1. PbCdO<sub>3</sub>·H<sub>2</sub>O (space group Amm2): DFT-r2SCAN ΔE<sub>f</sub> -1.1 eV per atom
2. Sm<sub>2</sub>O<sub>2</sub>(CO<sub>3</sub>) (samarium oxycarbonate) (space group Pbcn): DFT-r2SCAN (remark: 4f moments left out) net spin moment 0.0 μB/atom
3. Ti<sub>2</sub>Ca<sub>5</sub>N<sub>6</sub> (space group C2/m): DFT-r2SCAN crystal density 3.09 g/cm^3, energy above the lowest-energy combination of other phases 44 meV/atom, cohesive energy (E<sub>coh</sub>) 5.13 eV per atom
4. NaHTeOF<sub>6</sub> (space group P1): DFT-HSE06 calculated smallest valence-to-conduction band separation at the same k-point 5.30 eV, calculated SOC-corrected band gap 5.30 eV
5. KZr5Se6 (space group P-6m2): DFT-r2SCAN ΔE<sub>f</sub> -1.5 eV per atom
6. rock-salt gallium nitride: DFT-HSE06 volume per atom 9 Å^3/atom [experimental value: GaN (P63mc): volume 11.52 Å³/atom (diffraction)]
7. FrPaO3 (space group Pm-3m), (110) surface: r2SCAN+rVV10 surface energy γ 0.9 J/m2
8. ReTcTe4 (space group P-1): DFT-HSE06 calculated smallest valence-to-conduction band separation at the same k-point 0.72 eV, calculated SOC-corrected band gap 0.44 eV
9. Mn<sub>7</sub>As<sub>6</sub>O<sub>20</sub>H<sub>8</sub> (space group R-3): r2SCAN+U+rVV10 modulus of rigidity 15 GPa, elastic modulus 38 GPa
10. Cu<sub>2</sub>SiSe<sub>3</sub> (space group Cc), (100)-oriented surface: DFT-r2SCAN surface energy γ 0.3 J/m2
11. Cu<sub>2</sub>IrLa<sub>4</sub>Si<sub>3</sub>HBr (space group R3m): DFT-r2SCAN site magnetic moment (max.) 0.13 μB, magnetisation μ<sub>0M</sub> 0.02 T, absolute spin polarisation at the Fermi level 21 %, energy by which FM order is favored over the best competing order 15 meV per magnetic atom
12. Ni<sub>4</sub>YP<sub>4</sub> (space group P4/mmm), (101)-oriented surface, treated as non-magnetic: DFT-r2SCAN surface energy γ 1.2 J/m2